First-principles data

* rhombohedral cesium germanium chloride (R3m, #160): r2SCAN+rVV10 atomic volume 30.8 A^3/atom
* Li₅O₂(O₂) (C2/m, #12): r2SCAN+rVV10 atomic volume 8.9 A^3/atom
* mercury telluride (P1̄, #2): r²SCAN atomic volume 33.4 A^3/atom [experiment: HgTe (F-43m): volume = 33.70 Å³/atom (diffraction)]
* MgAu₂O₄ (magnesium gold oxide) (I4₁/a, #88): r2SCAN+rVV10 atomic volume 15.1 A^3/atom